Simulation summary

With r²SCAN0, we obtain for InGaN2 (space group P3m1) a theoretical energy band gap of 2.17 eV. Experimentally, In0.5Ga0.5N (alloy, wurtzite, P63mc) has a band gap of 1.75 eV (film, 295 K, optical absorption).

With HSEsol, we obtain for CuGa2Al3O8 (space group P1) a theoretical energy band gap of 1.68 eV.

With GW (G0W0@PBE), we obtain for GeSi3 (space group R3m) (+4.5% biaxial strain in the (0001) plane, other dimensions held) a theoretical energy band gap of 0.68 eV.

With r²SCAN+rVV10, we obtain for Lu (space group P63/mmc) a theoretical energy band gap of 0.00 eV. As measured, it has a band gap of 0 eV (a metal, no gap).

Calculations on Ba3SrO4 (space group Pm-3m) (+1.5% shear strain between [110] and [001]) with PBE0@PBE yield a theoretical energy band gap of 4.40 eV.

With DFT-PBE, we obtain for rhombohedral ordered Ga$_{0.5}$Al$_{0.5}$N (space group R3m) a theoretical energy band gap of 2.52 eV.

With MS2, we obtain for cubic ScK$_2$BO$_4$ (space group F$\bar{4}$3m) a theoretical energy band gap of 3.28 eV.

With PBE0+D4, we obtain for tetragonal ordered Ga$_{0.75}$Al$_{0.25}$As (space group P$\bar{4}$m2) a theoretical energy band gap of 2.19 eV. In the lab, Ga0.75Al0.25As (alloy, F-43m) shows a band gap of 1.81 eV (film, 300 K, direct, reflectivity).

Calculations on tetragonal PbSnTl$_2$I$_6$ (space group P4/mmm) with PW91 yield a theoretical energy band gap of 0.48 eV.

Calculations on trigonal Zn$_3$CdS$_2$Se$_2$ (space group P3m1) (under an applied pressure of 2 GPa) with DFT-PBE yield a theoretical energy band gap of 0.79 eV.

Calculations on monoclinic ordered GaP$_{0.5}$As$_{0.5}$ (space group Cm) with hybrid DFT (HSE06) yield a theoretical energy band gap of 2.01 eV. Experimentally, GaP0.5As0.5 (alloy, F-43m) has a band gap of 2.0 eV (300 K).

Calculations on a 2D slab of SnS (uniaxial strain ε$_{xx}$ = +3.2%, x ∥ shortest lattice vector) with hybrid DFT (HSE06) (remark: doubtful: the k-points may have missed a band edge, or a crossing of bands) yield a theoretical energy band gap of 1.62 eV.